DFT results

crystal  space group  case  method  remark  calculated E_g [eV]  experiment
Al1 As3 Ga2  Imm2, #44  +1.6% uniaxial strain along [010]  GW (G0W0@PBEsol)  -  1.58  -
ordered WS1.25Se0.75  Pm, #6  Pm order with 55% unlike pairs  GW (G0W0@PBE)  -  1.19  -
Cl1 Li4 N1  R-3m, #166  -2% biaxial strain in the (0001) plane  HSE06@PBE  -  2.79  -
willemite-II Si3N4  I-43d  -  PBE0  -  6.28  Si3N4 (amorphous): band gap = 5.0 eV (stoichiometric)
ordered W0.5Mo0.5O3  P4mm, #99  at 3 GPa  DFT-PBE  -  0.20  -
6H-silicon carbide  P6_3mc, #186  +1% biaxial strain in the (0001) plane  DFT (LDA)  -  1.94  unstrained SiC (6H, P63mc): band gap = 3.0 eV (UV-Vis-NIR transmission)
rock-salt sodium bromide  Fm-3m, #225  +2% uniaxial strain along [001]  GW (G0W0@PBE)  -  6.38  unstrained NaBr (rock-salt, Fm-3m): band gap = 7.5 eV (approximate)
Mg1 S6 Zn5  Cm, #8  +1% uniaxial strain along [001]  HSE06@PBE  -  3.29  -
Ba2MgB6O12  R-3  at 4.5 GPa  HSE06@PBE  -  7.36  Ba2MgB6O12 (R-3) at ambient pressure: optical gap = 6.97 eV (single crystal, UV transmission cut-off)
O5 Ti1 W1  I4mm, #107  -  SCAN  -  1.12  -
Ge6 Si5 Sn1  Pm, #6  +0.8% uniaxial strain along [100]  DFT-r2SCAN  -  0.49  -
orthorhombic barium indate  -  -  DFT-PBE  -  0.93  optical gap = 2.94 eV (at an unstated temperature, by diffuse reflectance spectroscopy, on a polycrystal)
CdHgTe2  Pmn21  -  DFT-HSE06  -  0.38  -
Hg1 La3  I4/mmm, #139  -  LAK  -  0.00  -
ordered Mg0.25Cd0.25Zn0.5O  P3m1, #156  -  revPBE  -  0.69  -
ordered W0.25Mo0.75S2  Pmm2, #25  +1.5% biaxial strain in the (010) plane  GFN1-xTB (tight binding)  doubtful: it relaxed to a cell whose proportions differ from the given one's by over 8%  0.78  -
Mo1 Nb3 S8  P-6m2, #187  -  PBE+D3(BJ)  -  0.00  -
LiAgO  R3m  -  DFT (LDA)  -  0.00  -
rock-salt PbSe  Fm-3m  -1.6% biaxial strain in the (001) plane  GW (G0W0@PBE)  -  0.68  unstrained PbSe (Fm-3m): band gap = 0.27 eV (approximate)
Al2 Bi1 O6 Sc1  R3, #146  +3% biaxial strain in the (0001) plane  DFT-PBEsol  -  2.76  -
1T-platinum ditelluride  -  +2% biaxial strain in the (10-10) plane  r2SCAN+rVV10  -  0.00  PtTe2 (layered 1T, P-3m1): band gap = 0.5 eV (monolayer, scanning tunneling spectroscopy)
Ge5 Si1  P3m1, #156  -  GFN1-xTB (tight binding)  -  0.23  -
Al2 As2 Ga1 N1  P3m1, #156  -  r2SCAN+rVV10  -  0.00  -
cubic BaTiO3  Pm-3m  at 3 GPa  DFT-r2SCAN  -  2.13  BaTiO3 (Pm-3m) at ambient pressure: band gap = 3.41 eV (thermal gap from high-temperature equilibrium conductivity (above 600 C), conductivity minimum vs PO2)
ordered Hf0.75Zr0.25Se2  P2/m, #10  -  HSE06@PBE  -  0.92  -
rhombohedral BiAlO3  R3c, #161  -  HSE06@PBE  -  3.99  -
L10 PtPd  P4/mmm  -  rVV10  -  0.00  -
w-aluminum nitride  -  +1% uniaxial strain along [0001]  GW (G0W0@LDA)  -  5.85  unstrained AlN (wurtzite, P63mc): band gap = 6.2 eV (298 K)
palmierite-type Sr3P2O8  -  -  PBE0@PBE  -  8.30  -
VSnTe4  -  sheet  vdW-DF-cx  -  0.00  -
CaMg2PBi  P3m1  -  GW (G0W0@LDA)  -  1.05  -
Mo1 Ni2 Sn1  Fm-3m, #225  +0.5% biaxial strain in the (001) plane  LDA (VWN)  -  0.00  -